| Compound | Symmetry | Case | experiment | Theory | Remark | Result |
|---|---|---|---|---|---|---|
| B19 IrW | - | (001) facet, 19.4 Å thick film | - | PBEsol | doubtful: it includes the strain energy of another functional's geometry | γ_surf 2.84 J/m² |
| kesterite-type copper zinc tin sulfide | - | Sn-site Cr (Cr_Sn), substituted fraction x = 1/4 | - | WC | - | net μ_spin per cell 2 μB; largest local spin magnetic moment μ_spin 2.017 μB |
| trirutile-type lithium hexafluorotitanate | - | (001) facet, 4.5 Å thick film | - | r2SCAN | - | average nearest-neighbor distance 1.878 angstrom; film thickness measured between the outermost atomic centers 2.660 angstrom; min. internuclear distance 1.872 angstrom |
| LaO2Rb | R-3m | (11-20) facet, 5.6 Å thick film | - | SevenNet-0 (machine-learned potential) | - | γ_surf 0.83 J/m² |
| N3NbTi2 | Immm | (001) facet, 13.6 Å thick film | - | PBE | - | D(E) averaged from about 0.2 eV below to about 0.2 eV above E_F 0.418 states/eV per atom |
| ZrPtSi2 | Pmc21 | neutral Pt vacancy, 32-atom cell | - | PBE | - | D(E) averaged from about 0.4 eV below to about 0.4 eV above E_F 0.467 states/eV per atom |
| Ni2Si2Y | I4/mmm | (100) facet, 3.9 Å thick film | - | PBEsol | - | work function Φ 4.33 eV |
| AlAsGa2Sb2 | Imm2 | (010) facet, 6.4 Å thick film | - | HSE06 | - | ionization potential 5.12 eV |
| SSeTi | P3m1 | atomically thin sheet, layer count 3 | - | LDA | - | cleavage energy E_cl 0.31 J/m² |
| disilicon carbide | C2221 | (010) facet, 7.3 Å thick film | - | PBEsol | doubtful: the cells may differ in a second way, such as a distortion that only some of them made, so their differences needn't come from the stated change | D(E) averaged from about 0.2 eV below to about 0.2 eV above E_F 0.226 states/eV per atom |
| β-zirconium nitride bromide | - | atomically thin sheet, layer count 2 | - | PET-OMat-S+D3(BJ) (machine-learned potential) | - | cleavage energy E_cl 0.32 J/m² |
| orthorhombic Sb2Se3 | Pnma | sheet, 2 layers | Sb2Se3 (Pnma): electron affinity 4.15 eV | HSE06@PBE | - | E_vac − E_CBM 4.10 eV |
| m-zirconium dioxide | - | (001) facet, 10.4 Å thick film | ZrO2 (phase not stated): electron affinity 2.5 eV | HSE06@PBE | - | E_vac − E_CBM 2.80 eV |
| Pb2Se2SnTe | Imm2 | (100) facet, 6.5 Å thick film | - | PBEsol | - | average nearest-neighbor distance 2.919 angstrom; film thickness measured between the outermost atomic centers 4.327 angstrom; min. internuclear distance 2.755 angstrom |
| 4H-elemental silver | - | (0001) facet, 16.4 Å thick film | - | r2SCAN | - | D(E) averaged from about 0.2 eV below to about 0.2 eV above E_F 0.279 states/eV per atom |
| HfSSe | P3m1 | atomically thin sheet, 1 layer thick | - | HSE06@PBE | - | ionization potential 6.20 eV |
| Cd2Se3TeZn2 | R3m | - | - | Stillinger-Weber (force field) | - | shear modulus (VRH average) 27.66 GPa; VRH Young's modulus 71.94 GPa; elastic tensor component C11 104.6 GPa; elastic tensor component C12 44.32 GPa; elastic tensor component C13 36.81 GPa; elastic tensor component C33 96.71 GPa |
| CoNb3Ni7 | Cm | - | - | MACE-MPA-0 (machine-learned potential) | - | bulk modulus K 215 GPa |
| wurtzite zinc(II) selenide | - | - | volume 22.39 Å³/atom (diffraction) | PBEsol | - | mean atomic volume 22.3 Å³ per atom |
| beta-Si3N4 | P63/m | neutral N vacancy (site 1 of 2), 28-atom cell, Si-rich | - | PBE | doubtful | formation enthalpy 3.66 eV |
| delta′-Ti2N | I41/amd | (001) surface, 8.9 Å film | - | LDA | - | computed band gap E_g 0.00 eV |
| C3HfNbTa | P3m1 | - | - | PBE | - | D(E) averaged from about 0.4 eV below to about 0.4 eV above E_F 0.293 states/eV per atom |
| NbS3SeSn | P3m1 | - | - | PBE+D3(BJ) | - | unit cell dimension a 3.547 angstrom; c-axis length 11.63 angstrom |
| Si4TiZr | P2/c | - | - | vdW-DF-C09 | - | D(E) averaged from about 0.4 eV below to about 0.4 eV above E_F 0.368 states/eV per atom |